DFT results

15R-ZnS, (11$\bar{2}$0) slab, 7.6 Å film by PBE+D3 → ionization energy 6.01 eV; vs observed: ZnS (phase not stated): ionisation energy = 7.5 eV
GaAl$_{2}$PAs$_{2}$ (space group Imm2), (100) slab, 5.9 Å film by HSE06@PBE → ionization energy 5.73 eV
Na$_{4}$OBr$_{2}$ (space group I4/mmm), (001) slab, 14.5 Å film by LDA → ionization energy 4.49 eV
InS, freestanding sheet by LDA → ionization energy 5.80 eV
rock-salt AgCl (space group Fm$\bar{3}$m), (110) slab, 21.2 Å film by PW91 → ionization energy 5.49 eV; vs observed: AgCl (Fm-3m): ionisation energy = 6 eV (photoemission threshold)
BiSbTe3, sheet by HSEsol → ionization energy 5.61 eV
GeSi$_{2}$N$_{4}$ (space group P2$_{1}$/m), (010) slab, 4.5 Å film by PBE0@PBE → ionization energy 7.16 eV
ordered GeS$_{0.5}$Se$_{0.5}$ (space group Pmc2$_{1}$), freestanding sheet, 3 layers by rev-vdW-DF2 (remark: doubtful) → ionization energy 4.62 eV; vs observed: GeS0.5Se0.5 (alloy, Pnma): ionisation energy = 5.6 eV (XPS)
Al3GaTeSeS2, sheet by HSE06@PBE (remark: doubtful) → ionization energy 5.49 eV
alpha-PbO, freestanding sheet, 3 layers by rev-vdW-DF2 → ionization energy 4.42 eV
WSSe (space group R3m), freestanding sheet, 1 layer by LDA (remark: doubtful) → ionization energy 6.03 eV
stishovite (SiO$_{2}$), (100) slab, 12.7 Å film by PBE0@PBE → ionization energy 10.35 eV; vs observed: SiO2 (amorphous): ionisation energy = 9.4 eV
ordered In$_{0.5}$Ga$_{0.5}$Se$_{0.5}$Te$_{0.5}$ (space group Cm), freestanding sheet, 1 layer by PBE+D3(BJ) (remark: doubtful) → ionization energy 5.37 eV
MoSSe (space group Cm), freestanding sheet, 4 layers by HSE06@PBE (remark: doubtful) → ionization energy 5.27 eV
ordered BiBrCl$_{0.5}$I$_{1.5}$, freestanding sheet by revPBE+D3(BJ) (remark: doubtful) → ionization energy 6.73 eV
ordered Cd$_{0.2}$Hg$_{0.4}$Zn$_{0.4}$Te (space group Imm2), (010) slab, 8.9 Å film by GGA-PBEsol → ionization energy 5.00 eV
Sb2SeTe2 (space group Pm), sheet, 2 layers by HSE06@PBE (remark: doubtful) → ionization energy 5.04 eV
ordered Sn$_{0.5}$Ge$_{0.5}$S (space group Cm), (010) slab, 7.9 Å film by GGA-PBE → ionization energy 4.77 eV
Pb4S3Se (space group R-3m), (11-20) surface, 8.4 Å film by GGA-PBE → ionization energy 4.59 eV
Ca2Cl3Br (space group P-6m2), (11-20) surface, 11.8 Å film by PBE0@PBE → ionization energy 7.55 eV
rhombohedral Bi$_{2}$Se$_{3}$, freestanding sheet, 1 layer by PBE+D3 → ionization energy 5.93 eV
ZnMg$_{2}$O$_{3}$ (space group P$\bar{3}$m1), (11$\bar{2}$0) slab, 9.0 Å film by PBE+D3 → ionization energy 4.69 eV
wurtzite AlP (space group P6$_{3}$mc), (10$\bar{1}$0) slab, 6.7 Å film by r²SCAN+rVV10 → ionization energy 5.99 eV
ordered In$_{0.5}$Al$_{0.5}$P$_{0.5}$As$_{0.5}$ (space group R3m), (11$\bar{2}$0) slab, 8.2 Å film by revPBE → ionization energy 5.24 eV